SnGeSi6 (Pmm2, No. 25) (pressurized to 3 GPa) was studied in GFN1-xTB (tight binding), where its lowest optical phonon frequency at Γ (imaginary shown as negative) equals 30.41 cm⁻¹.

Within r2SCAN, zinc-blende CdTe (F-43m) (+2% uniaxial strain along [001]) is found to have a lowest optical phonon frequency at Γ (imaginary shown as negative) of 135.3 cm⁻¹, a mean κ_lat (T = 300 K) of 6.821 W/m-K, a phonon thermal conductivity perpendicular to the c-axis at 300 K of 6.731 W/m-K, a c-axis lattice thermal conductivity at 300 K of 7.000 W/m-K and a lattice thermal conductivity (κxx + κyy + κzz)/3 at 300 K with one isotope per element of 6.973 W/m-K. Experimentally, unstrained CdTe (F-43m) has a thermal conductivity of 7.5 W/(m K) (300 K). Experimentally, unstrained CdTe (sphalerite, F-43m) has a thermal conductivity of 5.85 W/(m K) (300 K).

CdSc2S4 (P-42m) was studied in PET-OMat-S (machine-learned potential), where its lowest optical phonon frequency at Γ (imaginary shown as negative) equals 68.01 cm⁻¹.

Within r2SCAN, Sc2O2S (P-3m1, No. 164) (uniaxial strain ε = -3% along [0001]) is found to have a lowest optical phonon frequency at Γ (imaginary shown as negative) of 204.4 cm⁻¹, a mean κ_lat (T = 300 K) of 17.03 W/m-K, a phonon thermal conductivity perpendicular to the c-axis at 300 K of 18.34 W/m-K, a c-axis lattice thermal conductivity at 300 K of 14.42 W/m-K and a lattice thermal conductivity (κxx + κyy + κzz)/3 at 300 K with one isotope per element of 17.17 W/m-K.

Cs2NaCdF6 (Fm-3m, No. 225) ((001) plane strained biaxially by +1.2%) was studied in HSE06, where its lowest optical phonon frequency at Γ (imaginary shown as negative) equals 66.54 cm⁻¹.

Within PET-OMat-S (machine-learned potential), SrMgSb (I4/mmm) (on the lattice of CaMgSb) is found to have a lowest optical phonon frequency at Γ (imaginary shown as negative) of 68.51 cm⁻¹.

Mg2Sc6C (Fm-3m) was studied in LDA, where its lowest optical phonon frequency at Γ (imaginary shown as negative) equals 43.38 cm⁻¹.

Within r2SCAN, AlB2-type HfB2 (P6/mmm) (+0.75% biaxial strain in the (10-10) plane) is found to have a lowest optical phonon frequency at Γ (imaginary shown as negative) of 432.9 cm⁻¹.